Computed values

PBEsol run on TaNb5S6 [P-31m], +3% biaxial strain in the (0001) plane finished: DOS near EF (about ±0.4 eV) = 0.620 states/eV per atom, mean biaxial stress (tension positive) = 8.509 GPa
HSE06 run on Fe9AlZn2 [P-3m1] finished: DOS near EF (about ±0.4 eV) = 0.467 states/eV per atom, spin polarization near the Fermi level = -44.97 %, highest spin moment of any atom = 3.102 μB, mixing energy relative to Fe3Zn and Fe3Al in the Pm-3m structure = 3.488 meV/atom
LDA run on Y3AsSe2 [C2/m] finished: DOS near EF (about ±0.4 eV) = 0.420 states/eV per atom
PBEsol run on BaTaO3 [Pm-3m] finished: DOS near EF (about ±0.4 eV) = 0.229 states/eV per atom
PBEsol run on Ni2PtAg3Bi6 [R-3], +1% biaxial strain in the (0001) plane finished: DOS near EF (about ±0.4 eV) = 0.418 states/eV per atom, ΔE vs. the undeformed cell = 1.846 meV/atom, mean biaxial stress (tension positive) = 1.278 GPa
PBEsol run on ScTaGa [P4/nmm] finished: DOS near EF (about ±0.4 eV) = 0.729 states/eV per atom
r2SCAN run on Au4Sn [I4/m] finished: DOS near EF (about ±0.4 eV) = 0.303 states/eV per atom, maximum phonon frequency at Γ (simulation cell) = 111.3 cm^-1
HSE06 run on FeGa2 [Fm-3m] (remark: not the ground state; doubtful) finished: DOS near EF (about ±0.4 eV) = 0.552 states/eV per atom, polycrystalline shear modulus in the Voigt-Reuss-Hill approximation = 42.53 GPa, E_VRH = 114.6 GPa, maximum phonon frequency at Γ (simulation cell) = 262.4 cm^-1, Hill-averaged Poisson ratio = 0.347, aggregate compressional wave velocity VP = 4.988 km s⁻¹
WC run on TiSi2 [P21/m] finished: DOS near EF (about ±0.4 eV) = 0.290 states/eV per atom
SCAN run on NaTlFe2S4 [Cm] (remark: not the ground state; doubtful) finished: DOS near EF (about ±0.4 eV) = 0.765 states/eV per atom
vdW-DF-cx run on hexagonal MoP finished: DOS near EF (about ±0.4 eV) = 0.416 states/eV per atom
rev-vdW-DF2 run on Fe3Ni3SbAs2 [P-62m] (remark: not the ground state) finished: DOS near EF (about ±0.4 eV) = 0.895 states/eV per atom, spin polarization near the Fermi level = -47.66 %, highest spin moment of any atom = 2.250 μB
PBEsol run on Ga2B4As3N3 [P3m1] finished: DOS near EF (about ±0.4 eV) = 0.155 states/eV per atom
LDA run on ordered Nb2Te0.5S0.5 [Imma] finished: DOS near EF (about ±0.4 eV) = 0.642 states/eV per atom
LDA+SOC run on MnGa4 [Im-3m], pressure: 4 GPa finished: DOS near EF (about ±0.4 eV) = 0.512 states/eV per atom, highest spin moment of any atom = 0.779 μB, maximum magnitude of the site-projected orbital moment = 0.003 μB [experiment: MnGa4 (cubic PtHg4 type, Im-3m) at ambient pressure: ordered moment = 0.8 μB (for Mn, 1.5 K, neutron powder diffraction)]
HSE06 run on Y5Pb2O12 [C2/m], same cell size and shape as Y5Ge2O12 finished: DOS near EF (about ±0.4 eV) = 0.426 states/eV per atom
rev-vdW-DF2 run on La6AsP3Se2 [C2], ε_biax = +2.4% in the (100) plane, all other strains zero finished: DOS near EF (about ±0.4 eV) = 0.386 states/eV per atom
rVV10 run on Ni2CrS4 [I-42m] finished: DOS near EF (about ±0.4 eV) = 0.815 states/eV per atom, maximum phonon frequency at Γ (simulation cell) = 467.5 cm^-1
r²SCAN+rVV10 run on MnB2 [P63/mmc] finished: DOS near EF (about ±0.4 eV) = 0.396 states/eV per atom, spin polarization near the Fermi level = 25.21 %, highest spin moment of any atom = 1.965 μB [experiment: MnB2 (P6/mmm): ordered moment = 2.6 μB (for Mn, 77 K)]
PBEsol run on L10 ZnPt, same cell size and shape as MnPt finished: DOS near EF (about ±0.4 eV) = 0.260 states/eV per atom, maximum phonon frequency at Γ (simulation cell) = 202.6 cm^-1
N12 run on Ir3Sn2Pb [R32] finished: DOS near EF (about ±0.4 eV) = 0.454 states/eV per atom
LDA run on Ga [R-3m], pressure: 1 GPa finished: DOS near EF (about ±0.4 eV) = 0.269 states/eV per atom
GAM run on Ra2PdO3 [Immm] finished: DOS near EF (about ±0.4 eV) = 0.362 states/eV per atom
vdW-DF3-opt1 run on TaCu2Al [Cmmm] finished: DOS near EF (about ±0.4 eV) = 0.503 states/eV per atom
PBEsol run on W2Al [I4/mcm] finished: DOS near EF (about ±0.4 eV) = 0.676 states/eV per atom, maximum phonon frequency at Γ (simulation cell) = 553.1 cm^-1
rev-vdW-DF2 run on Zr2CN [P3m1] finished: DOS near EF (about ±0.4 eV) = 0.255 states/eV per atom
optB88-vdW run on hexagonal close-packed Zn finished: DOS near EF (about ±0.4 eV) = 0.285 states/eV per atom, intraband plasma frequency ωp (isotropic average) = 9.510 eV, ħω_p,ab = 9.129 eV, unscreened plasma frequency along c = 10.23 eV, product of resistivity and electron mean free path, averaged over directions = 7.526 10⁻¹⁶ Ω m², ab-plane ρ × λ = 8.078 10⁻¹⁶ Ω m² [experiment: plasma energy = 10 eV]
PBEsol run on MgInZr8Cu2 [I4/mmm] finished: DOS near EF (about ±0.4 eV) = 0.832 states/eV per atom, polycrystalline shear modulus in the Voigt-Reuss-Hill approximation = 41.68 GPa, E_VRH = 109.5 GPa, maximum phonon frequency at Γ (simulation cell) = 253.2 cm^-1, mixing energy relative to MgZr4Cu and InZr4Cu in the P4/mmm structure = -18.64 meV/atom, Hill-averaged Poisson ratio = 0.313
N12 run on TaZr3Ti2N6 [P-3m1] finished: DOS near EF (about ±0.4 eV) = 0.390 states/eV per atom
HSE06 run on RuCo2NiSi8 [P4/mmm] (remark: doubtful) finished: DOS near EF (about ±0.4 eV) = 0.240 states/eV per atom
SOGGA run on Nb4Rh4SbAs3 [P-43m] finished: DOS near EF (about ±0.4 eV) = 0.963 states/eV per atom
r2SCAN run on LaFe2Ge [R-3m] finished: DOS near EF (about ±0.4 eV) = 0.783 states/eV per atom, spin polarization near the Fermi level = -27.53 %, maximum phonon frequency at Γ (simulation cell) = 284.0 cm^-1, highest spin moment of any atom = 2.405 μB